Calculated properties

[r²SCAN] tetragonal Hf16Ag8SiTe7 (P4mm): mean atomic volume = 22.5 Å³ per atom
[HSE] rhombohedral GeSe (R-3m): computed smallest direct gap = 0.48 eV; vs experiment: GeSe (orthorhombic layered, Pnma): smallest direct gap = 1.21 eV (300 K, photoreflectance)
[r²SCAN] tetragonal LuNi (I4_1/amd): net spin moment = 0.00 μB per atom
[r²SCAN] orthorhombic NiPt2 (Pnma), (013) face: E_surf = 1.72 J/m2